First-principles data

Within PBE+D3(BJ), hexagonal BrCl₂Cs₃ (P6̄m2, hexagonal) (remark: without LO-TO splitting) is found to have a top zone-centre optical mode of 150 cm⁻¹.

orthorhombic ordered W₀.₂₅Mo₀.₇₅S₂ (Pmm2, orthorhombic) was studied in PET-OMat-S+D3(BJ) (machine-learned potential) (remark: without LO-TO splitting), where its top zone-centre optical mode equals 460 cm⁻¹.

orthorhombic NbAl₃ (niobium trialuminide) (Cmmm, orthorhombic) was studied in PET-OMat-S (machine-learned potential) (remark: without LO-TO splitting), where its top zone-centre optical mode equals 357 cm⁻¹.

Within PET-OMat-S+D3(BJ) (machine-learned potential), ZnSnS3 (P3m1) (started as P3m1) (remark: without LO-TO splitting) is found to have a top zone-centre optical mode of 392 cm⁻¹.

Within PBE, tetragonal ordered Ga₀.₂Al₀.₈P (I4̄m2, tetragonal) (biaxially strained by +1% in the (001) plane) (remark: without LO-TO splitting) is found to have a top zone-centre optical mode of 459 cm⁻¹.

Within PBE, hexagonal cadmium carbide (CdC₆) (P6/mmm, hexagonal) (remark: without LO-TO splitting) is found to have a top zone-centre optical mode of 1493 cm⁻¹.

Within PET-OMat-S (machine-learned potential), tetragonal Cl₃Li₆N (I4/m, tetragonal) (remark: without LO-TO splitting) is found to have a top zone-centre optical mode of 671 cm⁻¹.

B2 ScAg (Pm-3m) was studied in PET-OMat-S (machine-learned potential) (remark: without LO-TO splitting), where its top zone-centre optical mode equals 159 cm⁻¹.

t-elemental selenium was studied in r2SCAN+D3(BJ) (remark: without LO-TO splitting), where its top zone-centre optical mode equals 235 cm⁻¹. In experiments on it, the highest zone-centre phonon is 237 cm⁻¹ (trigonal, A1 Raman).

Within LDA, HfSSe (P3m1) (remark: without LO-TO splitting) is found to have a top zone-centre optical mode of 305 cm⁻¹.

tetragonal ordered Ga₀.₅Al₀.₅N (P4/mmm, tetragonal) was studied in PW91 (remark: without LO-TO splitting), where its top zone-centre optical mode equals 648 cm⁻¹.

Within PET-OMat-S (machine-learned potential), Co5Ag6Ir (P3m1) (remark: without LO-TO splitting) is found to have a top zone-centre optical mode of 263 cm⁻¹.

Within PET-OMat-S (machine-learned potential), A15 Mo₃Os (Pm3̄n, cubic) (biaxially strained by -2.4% in the (001) plane) (remark: without LO-TO splitting) is found to have a top zone-centre optical mode of 303 cm⁻¹.

hexagonal diamond Si (P63/mmc) was studied in PBEsol (remark: without LO-TO splitting), where its top zone-centre optical mode equals 503 cm⁻¹. When it is measured, the highest zone-centre phonon is 516 cm⁻¹ (4-layer polytype, powder, Raman at room temperature).

tetragonal O₂SbTl (P4mm, tetragonal) (biaxially strained by -1.5% in the (001) plane) was studied in PBE+D3(BJ) (remark: without LO-TO splitting), where its top zone-centre optical mode equals 485 cm⁻¹.

Sc4Ga3N7 (Cm) was studied in PET-OMat-S (machine-learned potential) (remark: without LO-TO splitting), where its top zone-centre optical mode equals 631 cm⁻¹.

tetragonal GeSc₂Te₄ (I4̄m2, tetragonal) was studied in MACE-MPA-0 (machine-learned potential) (remark: without LO-TO splitting), where its top zone-centre optical mode equals 186 cm⁻¹.

GeSi3 (R3m) was studied in Tersoff (force field) (remark: without LO-TO splitting), where its top zone-centre optical mode equals 518 cm⁻¹. In the lab, Si0.75Ge0.25 (diamond-type random alloy, Fd-3m) shows a highest zone-centre phonon of 502 cm⁻¹ (film, 300 K, Raman scattering).

W2Ge3C5 (I-4m2) was studied in PET-MAD-S 1.6 (machine-learned potential) (remark: without LO-TO splitting), where its top zone-centre optical mode equals 761 cm⁻¹.

Mg2Al5 (I4/mmm) was studied in SevenNet-l3i5 (machine-learned potential) (remark: without LO-TO splitting), where its top zone-centre optical mode equals 233 cm⁻¹.

tetragonal LaCuOSe (lanthanum copper oxyselenide) (P4/nmm, tetragonal) was studied in PET-OMAD-S+D3(BJ) (machine-learned potential) (remark: doubtful: it relaxed to a cell whose proportions differ from the given one's by over 8%; without LO-TO splitting), where its top zone-centre optical mode equals 383 cm⁻¹.

B3Sb2As (Imm2) (+1.5% biaxial strain in the (001) plane, other dimensions held) was studied in PBEsol (remark: without LO-TO splitting), where its top zone-centre optical mode equals 644 cm⁻¹.

Within PET-MAD-S 1.6 (machine-learned potential), InGaPSb (Pmm2) (remark: without LO-TO splitting) is found to have a top zone-centre optical mode of 303 cm⁻¹.

wurtzite mercury(II) telluride (P6₃mc, hexagonal) (biaxially strained by +0.75% in the (112̄0) plane) was studied in LDA (remark: without LO-TO splitting), where its top zone-centre optical mode equals 140 cm⁻¹. Experiment gives HgTe (zinc blende, F-43m) a highest zone-centre phonon of 116 cm⁻¹ (film, 1.5 K, resonant Raman scattering).